DFT results

## Hf2RuNi (P4/mmm)
GGA-PBEsol results
density of states N(E) averaged over approximately E<sub>F</sub> ± 0.2 eV: 0.694 states/eV per atom
Fermi velocity averaged over the Fermi surface: 4.103 10⁵ m/s

## hexagonal ReSTe (P-6m2)
r²SCAN results
density of states N(E) averaged over approximately E<sub>F</sub> ± 0.2 eV: 0.833 states/eV per atom

## CsRb (P4/mmm), -1.2% biaxial strain in the (001) plane
optB86b-vdW results
density of states N(E) averaged over approximately E<sub>F</sub> ± 0.2 eV: 1.003 states/eV per atom
Fermi velocity averaged over the Fermi surface: 4.520 10⁵ m/s
E<sub>strain</sub>: 0.423 meV atom⁻¹
mean in-plane stress (negative in compression): -0.043 GPa

## orthorhombic HfAg<sub>5</sub>Sn<sub>2</sub> (Pmm2)
GGA-PBEsol results
density of states N(E) averaged over approximately E<sub>F</sub> ± 0.2 eV: 0.427 states/eV per atom

## TiNbO4 (Cmmm), -3% biaxial strain in the (100) plane
LAK results
density of states N(E) averaged over approximately E<sub>F</sub> ± 0.2 eV: 0.422 states/eV per atom

## trigonal Nb<sub>4</sub>BPTe<sub>2</sub> (P-3m1), (0001) plane strained biaxially by +1.5%
GGA-PBE results
density of states N(E) averaged over approximately E<sub>F</sub> ± 0.2 eV: 0.559 states/eV per atom
E<sub>strain</sub>: 3.306 meV atom⁻¹
mean in-plane stress (negative in compression): 2.220 GPa

## hexagonal close-packed zinc
GGA-PBEsol results
density of states N(E) averaged over approximately E<sub>F</sub> ± 0.2 eV: 0.254 states/eV per atom
Fermi velocity averaged over the Fermi surface: 11.54 10⁵ m/s
isotropically averaged Drude plasma energy: 8.841 eV
Drude ħω_p (ab-plane component): 8.114 eV
intraband plasma frequency ω<sub>p</sub> (E ∥ c): 10.14 eV
(ρλ)_avg over directions: 8.617 10⁻¹⁶ Ω m²
observed: plasma energy 10 eV

## Fe2Co4InAl (R-3m), +1.2% biaxial strain in the (0001) plane
GGA-PBE results
remark: doubtful
density of states N(E) averaged over approximately E<sub>F</sub> ± 0.2 eV: 0.309 states/eV per atom
spin polarisation of the electronic states near the Fermi level: 40.55 %

## orthorhombic TaOS (Cmmm), at p = 6 GPa
GGA-PBE results
density of states N(E) averaged over approximately E<sub>F</sub> ± 0.2 eV: 0.485 states/eV per atom

## TaWRe (Amm2)
r²SCAN results
density of states N(E) averaged over approximately E<sub>F</sub> ± 0.2 eV: 0.449 states/eV per atom

## hexagonal platinum monogermanide (P6<sub>3</sub>mc)
LDA results
density of states N(E) averaged over approximately E<sub>F</sub> ± 0.2 eV: 0.410 states/eV per atom
Fermi velocity averaged over the Fermi surface: 3.985 10⁵ m/s
total energy with respect to the Pnma structure: 301.4 meV atom⁻¹

## rhombohedral Ni<sub>3</sub>Ag<sub>3</sub>Al<sub>2</sub> (R3m), at p = 20 GPa
GGA-PBE results
density of states N(E) averaged over approximately E<sub>F</sub> ± 0.2 eV: 0.473 states/eV per atom

## cubic Ga<sub>4</sub>C (P-43m)
MS2 results
density of states N(E) averaged over approximately E<sub>F</sub> ± 0.2 eV: 0.316 states/eV per atom

## cubic Cu<sub>3</sub>In (Pm-3m), in the unit cell of Ag<sub>3</sub>In
GGA-PBE results
density of states N(E) averaged over approximately E<sub>F</sub> ± 0.2 eV: 0.366 states/eV per atom
Fermi velocity averaged over the Fermi surface: 10.48 10⁵ m/s

## rhombohedral Ag<sub>3</sub>Cu<sub>2</sub>CoSn<sub>2</sub> (R3m)
GGA-PBEsol results
density of states N(E) averaged over approximately E<sub>F</sub> ± 0.2 eV: 0.580 states/eV per atom
spin polarisation of the electronic states near the Fermi level: -50.20 %
largest local spin magnetic moment μ<sub>spin</sub>: 1.311 μB

## MnVN2Br2 (P-6m2), +1.5% biaxial strain in the (0001) plane
rev-vdW-DF2 results
density of states N(E) averaged over approximately E<sub>F</sub> ± 0.2 eV: 0.489 states/eV per atom
spin polarisation of the electronic states near the Fermi level: 28.48 %
largest local spin magnetic moment μ<sub>spin</sub>: 4.217 μB
E<sub>strain</sub>: 4.562 meV atom⁻¹
mean in-plane stress (negative in compression): 2.750 GPa

## tetragonal Ca122 (I4/mmm), in the unit cell of CaPd<sub>2</sub>As<sub>2</sub>
GGA-PBEsol results
density of states N(E) averaged over approximately E<sub>F</sub> ± 0.2 eV: 1.043 states/eV per atom
spin polarisation of the electronic states near the Fermi level: -33.00 %
largest local spin magnetic moment μ<sub>spin</sub>: 1.457 μB
isotropically averaged Drude plasma energy: 3.296 eV
Drude ħω_p (ab-plane component): 3.595 eV
intraband plasma frequency ω<sub>p</sub> (E ∥ c): 2.597 eV
observed: unstrained CaFe2As2 (I4/mmm): ordered moment 0.8 μB (for Fe), plasma energy 1.86 eV (single crystal, in the basal plane, 300 K, ab-plane reflectance)

## yuanjiangite (AuSn), uniaxial strain ∥ [1-100]: -1%
GGA-PBE results
density of states N(E) averaged over approximately E<sub>F</sub> ± 0.2 eV: 0.337 states/eV per atom
Fermi velocity averaged over the Fermi surface: 11.23 10⁵ m/s
E<sub>strain</sub>: 0.068 meV atom⁻¹
applied uniaxial stress (σ > 0 for tension): -0.181 GPa

## WC-type hafnium monosulfide
GGA-PBE results
remark: doubtful
density of states N(E) averaged over approximately E<sub>F</sub> ± 0.2 eV: 0.071 states/eV per atom

## trigonal B<sub>2</sub>CTe (P3m1)
GGA-PBE results
density of states N(E) averaged over approximately E<sub>F</sub> ± 0.2 eV: 0.233 states/eV per atom
Fermi velocity averaged over the Fermi surface: 6.221 10⁵ m/s

## orthorhombic ZrTaSi<sub>2</sub> (Pmmm)
GGA-PBE results
density of states N(E) averaged over approximately E<sub>F</sub> ± 0.2 eV: 0.528 states/eV per atom

## rhombohedral ZrMoSiN (R3m)
r²SCAN results
density of states N(E) averaged over approximately E<sub>F</sub> ± 0.2 eV: 0.694 states/eV per atom
Fermi velocity averaged over the Fermi surface: 3.130 10⁵ m/s

## tetragonal NbAg (P4/mmm), (001) plane strained biaxially by -1.5%
optB88-vdW results
density of states N(E) averaged over approximately E<sub>F</sub> ± 0.2 eV: 0.856 states/eV per atom
Fermi velocity averaged over the Fermi surface: 5.784 10⁵ m/s

## RuNiGeSi (Pm), -2% biaxial strain in the (001) plane
LDA results
remark: doubtful
density of states N(E) averaged over approximately E<sub>F</sub> ± 0.2 eV: 0.319 states/eV per atom

## hexagonal MoVS<sub>2</sub>Se<sub>2</sub> (P-6m2), in the unit cell of MoReS<sub>2</sub>Se<sub>2</sub>
r²SCAN results
density of states N(E) averaged over approximately E<sub>F</sub> ± 0.2 eV: 0.240 states/eV per atom
spin polarisation of the electronic states near the Fermi level: -16.36 %
largest local spin magnetic moment μ<sub>spin</sub>: 1.095 μB

## orthorhombic Ti<sub>2</sub>NbCN<sub>2</sub> (Imm2)
GGA-PBEsol results
density of states N(E) averaged over approximately E<sub>F</sub> ± 0.2 eV: 0.367 states/eV per atom

## ThB6 (Pm-3m), +0.8% biaxial strain in the (001) plane
r²SCAN results
density of states N(E) averaged over approximately E<sub>F</sub> ± 0.2 eV: 0.221 states/eV per atom
E<sub>strain</sub>: 2.201 meV atom⁻¹
mean in-plane stress (negative in compression): 4.344 GPa

## CoPtAl2 (P4/mmm), +2% biaxial strain in the (001) plane, other dimensions held
RPBE results
density of states N(E) averaged over approximately E<sub>F</sub> ± 0.2 eV: 0.322 states/eV per atom
Fermi velocity averaged over the Fermi surface: 6.984 10⁵ m/s
spin polarisation of the electronic states near the Fermi level: 28.84 %
largest local spin magnetic moment μ<sub>spin</sub>: 0.792 μB

## orthorhombic Hf<sub>2</sub>CoIr<sub>3</sub>Si<sub>4</sub> (C222)
LDA results
density of states N(E) averaged over approximately E<sub>F</sub> ± 0.2 eV: 0.429 states/eV per atom

## monoclinic W<sub>3</sub>Ti<sub>2</sub> (C2/m)
GGA-PBEsol results
density of states N(E) averaged over approximately E<sub>F</sub> ± 0.2 eV: 1.089 states/eV per atom

## orthorhombic Mo<sub>7</sub>Rh (Amm2)
GGA-PBEsol results
density of states N(E) averaged over approximately E<sub>F</sub> ± 0.2 eV: 0.993 states/eV per atom

## Ga3Li (Pm-3m), -1.6% biaxial strain in the (111) plane
LDA results
density of states N(E) averaged over approximately E<sub>F</sub> ± 0.2 eV: 0.324 states/eV per atom
E<sub>strain</sub>: 1.980 meV atom⁻¹
mean in-plane stress (negative in compression): -1.516 GPa